Simulation summary

Compound	Space group	System	Functional	Remark	Result	measured
NiO	P4_2/mmc, #131	+1% uniaxial strain along [100]	DFT-PBEsol	-	average volume per atom 10 Å3/atom	unstrained NiO (Fm-3m): volume 9.08 Å³/atom (diffraction)
Ge3Ni6Si3Zr	P-6m2, #187	-	DFT-PBE	-	electronic DOS in a window of about ±0.4 eV centered on the Fermi energy 0.610 states/eV per atom	-
ordered In0.5Ga0.5P	P3m1, #156	+4.5% shear strain between [11-20] and [1-100]	DFT-PBEsol	-	average nearest-neighbor distance 2.399 Å; minimum first-shell distance around P 2.356 Å; longest P–neighbour distance in the first coordination sphere 2.544 Å	-
AgAlTe2	I-42d	+3% uniaxial strain along [100]	DFT (r2SCAN)	-	ε(0) 10	-
ordered Cd0.125Zn0.875S	P3m1, #156	+5.4% shear strain between [0001] and [1-100]	DFT-PBE	-	theoretical E_gap 1.6 eV	-
Sn2Si3Ge5	I-4m2	-	DFT-PBE	-	average volume per atom 25 Å3/atom	-
TiSi2	Immm	-	DFT (r2SCAN)	without LO-TO splitting	highest phonon wavenumber at q = 0 (without LO–TO splitting) 325 cm^-1	-
zinc blende Si0.5Ge0.5	-	+2.25% shear strain between [110] and [001]	HSE06@PBE	-	theoretical E_gap 1.0 eV	Si0.5Ge0.5 (alloy, amorphous): optical gap 1.45 eV (film, hydrogenated a-Si,Ge:H, about 50 at.% Ge, glow discharge, Tauc plot)